Calculated properties

Compound & Symmetry & System & Functional & Remark & Result & experiment \\
\hline
Fe2ZrWO8 & Amm2 & - & DFT-PBE & not the ground state & largest spin moment on one atom 3.591 μB & - \\
Fe3Au3O8 & R32 & - & PET-OMat-S (machine-learned potential) & - & elastic constant C44 49.08 GPa & - \\
silver & R-3m & at 8 GPa & DFT (LDA) & - & density of states within about 0.2 eV of the Fermi level 0.273 states/eV per atom; mean Fermi velocity 12.98 10⁵ m/s & - \\
Pb2ZrSnO6 & P4/mmm & - & PW91 & - & electron effective mass 0.29 m_e & - \\
InCuO & Cmme & - & DFT-PBEsol & - & lattice constant a 5.946 Å; density 6.322 g/cm³; mean distance to the nearest neighbour 1.992 Å & - \\
Y2Hf2O5Se2 & I4/mmm & at 4 GPa & DFT-PBEsol & - & hole mass (harmonic mean over directions) 0.477 m_e & - \\
Ba2AlVO6 & Pmm2 & - & DFT (r2SCAN) & doubtful & electron effective mass 1.00 m_e & - \\
SrPbTi2O6 & P4/mmm & +2% biaxial strain in the (001) plane, other dimensions held & HSE03 & - & computed band gap 3.01 eV & Pb0.5Sr0.5TiO3 (alloy): optical gap 3.55 eV (film) \\
Ge2Mo3C3Sn2 & P3m1 & - & DFT (LDA) & - & density of states within about 0.2 eV of the Fermi level 0.504 states/eV per atom & - \\
half-Heusler ScNiBi & - & - & DFT (r2SCAN) & - & bulk modulus 100 GPa & - \\
GeSb2Te4 & - & sheet & DFT (LDA) & doubtful & ionization potential 5.20 eV & - \\
Mg5SSe3Te & Imm2 & - & hybrid DFT (HSE06) & - & computed smallest direct gap 2.890 eV & - \\
La3RuAl2O9 & Cmmm & - & MACE-MPA-0 (machine-learned potential) & - & lowest optical phonon at the zone centre (negative if imaginary) -83.11 cm⁻¹ & - \\
MgIn2GeO6 & R3 & - & SevenNet-l3i5 (machine-learned potential) & - & formation energy -1.82 eV/atom & - \\
TaVN2 & P3m1 & - & SevenNet-0 (machine-learned potential) & - & volume 11.5 Å³/atom & - \\
arsenic pentoxide & Fdd2 & - & PBE+D3 & - & formation energy -0.73 eV/atom & As2O5 (P212121): formation enthalpy -217.9 kcal/mol (291 K) \\
MgMn2S4 & Fd-3m & - & DFT-PBE & - & density of states within about 0.4 eV of the Fermi level 0.579 states/eV per atom; spin polarisation near the Fermi level -84.99 %; largest spin moment on one atom 1.975 μB & - \\
NiCoB2 & Pmn21 & - & DFT-PBEsol & - & volume 7.7 Å³/atom & - \\
Ga4Al4P3As5 & Pm & - & HSE06@PBE & - & computed smallest direct gap 1.859 eV & - \\
WAsI & P-6m2 & - & optB88-vdW & - & density of states within about 0.2 eV of the Fermi level 0.894 states/eV per atom & - \\
zinc blende boron phosphide & - & - & PET-OMat-S (machine-learned potential) & - & volume 11.7 Å³/atom & volume 11.68 Å³/atom (diffraction) \\
NaLiSbNbS6 & R3 & - & MACE-MPA-0 (machine-learned potential) & - & lowest optical phonon at the zone centre (negative if imaginary) 58.81 cm⁻¹ & - \\
AgBiOCl2 & Cmcm & - & rev-vdW-DF2 & - & volume 21.0 Å³/atom & - \\
Pb3GeSe4 & Pm-3m & - & PET-MAD-S 1.6 (machine-learned potential) & - & volume 28.1 Å³/atom & - \\
titanium dioxide & Fd-3m & - & PET-MAD-S 1.6 (machine-learned potential) & - & shear modulus (Hill average) 15.06 GPa; Young's modulus (Hill average) 42.78 GPa & TiO2 (rutile, P42/mnm): shear modulus 108.1 GPa (isotropic polycrystalline average), Young's modulus 283 GPa (ceramic) \\
ScInO3 & R32 & - & SevenNet-l3i5 (machine-learned potential) & - & volume 12.6 Å³/atom & - \\
InGaP2 & P-4m2 & on the lattice of InGaAs2 & DFT (LDA) & - & elastic constant C33 82.95 GPa; elastic constant C44 45.89 GPa; Poisson's ratio (Hill average) 0.163; longitudinal speed of sound in a polycrystal 4.806 km/s; transverse speed of sound in a polycrystal 3.049 km/s; elastic Debye temperature 340.7 K & - \\
HfZr3S8 & I-42m & - & HSE06@PBE & - & computed smallest direct gap 2.026 eV & - \\
molybdenum diboride & P63/mmc & +4.5% biaxial strain in the (11-20) plane & DFT-PBEsol & - & density of states within about 0.2 eV of the Fermi level 0.260 states/eV per atom; energy relative to the unstrained cell 77.99 meV/atom; mean in-plane stress, positive in tension 27.88 GPa & - \\
Cd3ZnF8 & Cmmm & - & DFT-PBEsol & - & volume 14.4 Å³/atom & - \\
TaSbV2O10 & P4 & +1.6% biaxial strain in the (001) plane, other dimensions held & DFT-PBEsol & doubtful & hole mass (harmonic mean over directions) 1.797 m_e & - \\
CaNb2O6 & Fm-3m & - & PBE+U & doubtful & hole mass (harmonic mean over directions) 1.518 m_e & - \\